Computed values

Task: estimate the DFT-PBEsol result for cubic Mg1 Pd1 Te1 (F-43m).
Answer: νH 0.368, polycrystalline longitudinal elastic wave velocity vl 4.204 km s⁻¹, S-wave velocity of the polycrystalline material 1.922 km s⁻¹ and elastic Debye temperature θD 232.9 K

Task: estimate the DFT-PBEsol result for monoclinic Co1 Ni3 Pd2 Pt2 (C2/m).
Answer: νH 0.315, polycrystalline longitudinal elastic wave velocity vl 5.150 km s⁻¹, S-wave velocity of the polycrystalline material 2.677 km s⁻¹ and elastic Debye temperature θD 381.7 K

Task: estimate the DFT (LDA) result for BaY3Pd (Pm-3m).
Answer: νH 0.315, polycrystalline longitudinal elastic wave velocity vl 3.836 km s⁻¹, S-wave velocity of the polycrystalline material 1.995 km s⁻¹ and elastic Debye temperature θD 207.9 K

Task: estimate the DFT-PBEsol result for cubic Ca1 F6 He2 Sn1 (Fm-3m).
Answer: νH 0.317, polycrystalline longitudinal elastic wave velocity vl 5.427 km s⁻¹, S-wave velocity of the polycrystalline material 2.807 km s⁻¹ and elastic Debye temperature θD 379.0 K

Task: estimate the DFT-PBEsol result for cubic Al1 Au2 Ti1 (Fm-3m).
Answer: νH 0.410

Task: estimate the BEEF-vdW result for cubic Ir7 Ta1 (Fm-3m).
Answer: νH 0.242, polycrystalline longitudinal elastic wave velocity vl 5.231 km s⁻¹, S-wave velocity of the polycrystalline material 3.052 km s⁻¹ and elastic Debye temperature θD 409.2 K

Q: What does DFT-PBEsol give for cubic F6 Na1 Rb2 Rh1 (Fm-3m)?
A: The νH is 0.270, the polycrystalline longitudinal elastic wave velocity vl is 4.195 km s⁻¹, the S-wave velocity of the polycrystalline material is 2.353 km s⁻¹ and the elastic Debye temperature θD is 315.0 K.

Q: What does DFT-PBEsol give for cubic K2 La1 O6 Ru1 (Fm-3m)?
A: The νH is 0.326, the polycrystalline longitudinal elastic wave velocity vl is 6.188 km s⁻¹, the S-wave velocity of the polycrystalline material is 3.145 km s⁻¹ and the elastic Debye temperature θD is 424.7 K.

Q: What does DFT-PBEsol give for orthorhombic Ca1 O4 V1 Zn1 (Imma)?
A: The νH is 0.310, the polycrystalline longitudinal elastic wave velocity vl is 5.894 km s⁻¹, the S-wave velocity of the polycrystalline material is 3.093 km s⁻¹ and the elastic Debye temperature θD is 450.1 K.

Task: estimate the DFT-PBEsol result for cubic Cu4 Hf1 Zr1 (F-43m).
Answer: νH 0.362, polycrystalline longitudinal elastic wave velocity vl 4.528 km s⁻¹, S-wave velocity of the polycrystalline material 2.106 km s⁻¹ and elastic Debye temperature θD 290.2 K

Task: estimate the DFT-PBEsol result for orthorhombic Mg1 Ta1 Ti2 (Cmmm).
Answer: νH 0.323, polycrystalline longitudinal elastic wave velocity vl 4.631 km s⁻¹, S-wave velocity of the polycrystalline material 2.367 km s⁻¹ and elastic Debye temperature θD 301.0 K

Q: What does DFT-PBEsol give for cubic Ba2 Li1 O6 Ti1 (Fm-3m)?
A: The νH is 0.371, the polycrystalline longitudinal elastic wave velocity vl is 4.740 km s⁻¹, the S-wave velocity of the polycrystalline material is 2.145 km s⁻¹ and the elastic Debye temperature θD is 305.8 K.

Q: What does DFT-PBEsol give for cubic N1 Pt1 V3 (Pm-3m)?
A: The νH is 0.284, the polycrystalline longitudinal elastic wave velocity vl is 6.684 km s⁻¹, the S-wave velocity of the polycrystalline material is 3.668 km s⁻¹ and the elastic Debye temperature θD is 535.2 K.

In the lab, Ca1 O1 (Fm-3m) shows a Poisson's ratio of 0.23, a longitudinal speed of sound of 8.12 km/s (rock salt, polycrystal), a transverse speed of sound of 4.739 km/s (rock salt, 273 K, Hill average of single-crystal constants, ultrasonic pulse) and a Debye temperature of 673 K (298 K, from elastic constants, sound velocities).
Task: estimate the DFT-r2SCAN result for Ca1 O1.
Answer: νH 0.216, polycrystalline longitudinal elastic wave velocity vl 8.226 km s⁻¹, S-wave velocity of the polycrystalline material 4.952 km s⁻¹ and elastic Debye temperature θD 678.0 K

Task: estimate the DFT (LDA) result for cubic Ir1 Mg1 Rh1 Ti1 (F-43m).
Answer: νH 0.290, polycrystalline longitudinal elastic wave velocity vl 5.665 km s⁻¹, S-wave velocity of the polycrystalline material 3.080 km s⁻¹ and elastic Debye temperature θD 424.1 K

Q: What does DFT-HSE06 give for cubic As1 Co1 Pd1 (F-43m)?
A: The νH is 0.345.

Q: What does DFT-PBEsol give for rhombohedral Hg1 Li4 P2 (R-3m) (remark: doubtful: two programs disagree under PBEsol)?
A: The νH is 0.346.

Q: What does HSE03 give for cubic Al2 Lu6 O1 (Fm-3m)?
A: The νH is 0.226, the polycrystalline longitudinal elastic wave velocity vl is 3.783 km s⁻¹, the S-wave velocity of the polycrystalline material is 2.252 km s⁻¹ and the elastic Debye temperature θD is 262.2 K.

Q: What does DFT-PBEsol give for orthorhombic Hf3 O8 V1 (Immm)?
A: The νH is 0.310, the polycrystalline longitudinal elastic wave velocity vl is 6.479 km s⁻¹, the S-wave velocity of the polycrystalline material is 3.400 km s⁻¹ and the elastic Debye temperature θD is 497.6 K.

Task: estimate the SG4 result for cubic Ni4 Pd1 Sc1 (F-43m).
Answer: νH 0.293, polycrystalline longitudinal elastic wave velocity vl 5.955 km s⁻¹, S-wave velocity of the polycrystalline material 3.220 km s⁻¹ and elastic Debye temperature θD 461.7 K

Task: estimate the DFT-HSE06 result for cubic Cr4 Nb1 Ta1 (F-43m).
Answer: νH 0.418, polycrystalline longitudinal elastic wave velocity vl 5.787 km s⁻¹, S-wave velocity of the polycrystalline material 2.172 km s⁻¹ and elastic Debye temperature θD 308.3 K

Task: estimate the DFT-PBEsol result for cubic F6 La1 Sc1 (Fm-3m).
Answer: νH 0.339

Task: estimate the BEEF-vdW result for cubic Ag1 As1 Sr2 (Fm-3m).
Answer: νH 0.228, polycrystalline longitudinal elastic wave velocity vl 3.541 km s⁻¹, S-wave velocity of the polycrystalline material 2.102 km s⁻¹ and elastic Debye temperature θD 224.8 K

Task: estimate the vdW-DF-cx result for NaPbIrH6 (F-43m).
Answer: νH 0.320, polycrystalline longitudinal elastic wave velocity vl 3.066 km s⁻¹, S-wave velocity of the polycrystalline material 1.579 km s⁻¹ and elastic Debye temperature θD 234.0 K

Q: What does DFT-PBEsol give for cubic Mg1 P1 Zr3 (Pm-3m)?
A: The νH is 0.272, the polycrystalline longitudinal elastic wave velocity vl is 6.041 km s⁻¹, the S-wave velocity of the polycrystalline material is 3.381 km s⁻¹ and the elastic Debye temperature θD is 393.4 K.

Task: estimate the DFT (LDA) result for cubic Au1 Li1 Te1 (F-43m).
Answer: νH 0.360, polycrystalline longitudinal elastic wave velocity vl 3.339 km s⁻¹, S-wave velocity of the polycrystalline material 1.562 km s⁻¹ and elastic Debye temperature θD 189.2 K

Q: What does DFT-PBEsol give for cubic O1 Sc6 Sn2 (Fm-3m)?
A: The νH is 0.322, the polycrystalline longitudinal elastic wave velocity vl is 5.204 km s⁻¹, the S-wave velocity of the polycrystalline material is 2.669 km s⁻¹ and the elastic Debye temperature θD is 331.7 K.

Task: estimate the SOGGA result for cubic Cd1 Na1 P1 (F-43m).
Answer: νH 0.253, polycrystalline longitudinal elastic wave velocity vl 4.642 km s⁻¹, S-wave velocity of the polycrystalline material 2.671 km s⁻¹ and elastic Debye temperature θD 320.4 K

Task: estimate the rev-vdW-DF2 result for cubic Al1 Ir1 Ru1 Ti1 (F-43m).
Answer: νH 0.252, polycrystalline longitudinal elastic wave velocity vl 6.204 km s⁻¹, S-wave velocity of the polycrystalline material 3.571 km s⁻¹ and elastic Debye temperature θD 489.7 K

Q: What does DFT-PBEsol give for cubic K1 Rb1 Te1 (F-43m)?
A: The νH is 0.302, the polycrystalline longitudinal elastic wave velocity vl is 2.696 km s⁻¹, the S-wave velocity of the polycrystalline material is 1.435 km s⁻¹ and the elastic Debye temperature θD is 132.1 K.

Task: estimate the DFT-PBEsol result for cubic C1 Mg2 O1 Sc6 (Fm-3m).
Answer: νH 0.257, polycrystalline longitudinal elastic wave velocity vl 7.061 km s⁻¹, S-wave velocity of the polycrystalline material 4.038 km s⁻¹ and elastic Debye temperature θD 506.5 K

Measurements on GaN (P63mc) at ambient pressure find a Poisson's ratio of 0.183 (298 K), a longitudinal speed of sound of 7.8 km/s (from the single-crystal elastic constants) and a transverse speed of sound of 4.444 km/s (single crystal, average of measured single-crystal elastic constants). Measurements on GaN (wurtzite, P63mc) at ambient pressure find a Debye temperature of 600 K.
Q: What does DFT-r2SCAN give for zinc-blende GaN (pressurized to 6 GPa)?
A: The νH is 0.280, the polycrystalline longitudinal elastic wave velocity vl is 7.746 km s⁻¹, the S-wave velocity of the polycrystalline material is 4.283 km s⁻¹ and the elastic Debye temperature θD is 636.6 K.